Simulation summary

We ran v2-sregTM on Cl6 K2 Pu1 (space group C2/m) and found that its net moment is 0.4 μB per atom.
We ran DFT-HSE06 on Ca1 In5 O8 (space group F-43m) and found that its calculated band gap is 0.0 eV.
When a two-dimensional crystal of S2 Ti1 (biaxially strained in plane by +2%) is calculated with GFN1-xTB (tight binding), the lowest optical phonon at the zone centre (negative if imaginary) is 182.2 cm⁻¹.
When Cl3 Na1 (space group R-3m) ([1-100] axis strained uniaxially by -1%) is calculated with DFT-PBEsol, the energy relative to the unstrained cell is -0.029 meV/atom and the uniaxial stress, positive in tension is -0.029 GPa.
We ran PET-OMat-S (machine-learned potential) on Co4 Fe1 Hf1 (space group F-43m) and found that its longitudinal speed of sound in a polycrystal is 4.775 km/s, its transverse speed of sound in a polycrystal is 2.227 km/s and its elastic Debye temperature is 319.7 K.
When As1 Sc3 Te5 Y3 (space group Cm) is calculated with DFT-PBEsol, the calculated band gap is 0.0 eV.
Experiment gives Pb3 Y1 (Pm-3m) a volume of 27.89 Å³/atom (diffraction). We ran DFT-PBEsol on Pb3 Y1 (space group Pm-3m) and found that its volume is 28 Å³ per atom.
We ran SCAN on Au1 Cl4 Na1 (space group C2/c) (remark: doubtful) and found that its hole mass (harmonic mean over directions) is 2.295 m_e.
When Cu2 N2 Ti1 (space group P-3m1) is calculated with DFT (LDA), the volume is 10 Å³ per atom.
We ran rev-vdW-DF2 on V2Re2Se5Te3 (space group P3m1) (remark: doubtful) and found that its largest spin moment on one atom is 0.746 μB.
We ran optPBE-vdW on Al1 Hf1 Ni1 Pd1 (space group P-3m1) and found that its reflectance at 589 nm is 42.57 %, its refractive index at 589 nm is 3.298, its extinction coefficient at 589 nm is 2.121, its refractive index at 193 nm is 1.413 and its extinction coefficient at 193 nm is 1.963.
We ran PET-OMat-S (machine-learned potential) on Ca1 Fe1 Ge2 Pd1 (space group I-4m2) (remark: not the ground state) and found that its bulk modulus is 69 GPa.